K2NaGaH6 in Fm-3m by PBEsol → polycrystalline Poisson's ratio ν (Hill average) 0.194, polycrystalline longitudinal sound velocity 5.074 km/s, S-wave velocity of the polycrystalline material 3.127 km/s, θD^el 438.1 K
cubic Lu6Al2N in Fm-3m, cubic by PET-OMAD-S (machine-learned potential) → polycrystalline Poisson's ratio ν (Hill average) 0.278, polycrystalline longitudinal sound velocity 3.586 km/s, S-wave velocity of the polycrystalline material 1.990 km/s, θD^el 236.5 K
monoclinic GeTe (germanium telluride) in P21, monoclinic by MACE-MPA-0+D3(BJ) (machine-learned potential) → polycrystalline Poisson's ratio ν (Hill average) 0.271; vs experiment: GeTe (R3m): Poisson's ratio 0.27 (resonant ultrasound spectroscopy at room temperature)
ZnSe in Fm-3m by r2SCAN → polycrystalline Poisson's ratio ν (Hill average) 0.280, polycrystalline longitudinal sound velocity 4.637 km/s, S-wave velocity of the polycrystalline material 2.562 km/s, θD^el 319.7 K; vs experiment: ZnSe (F-43m): Poisson's ratio 0.29, longitudinal speed of sound 4.27 km/s (298 K), transverse speed of sound 2.46 km/s, Debye temperature 270 K (calorimetric, T to 0 limit, from fit to heat capacity data)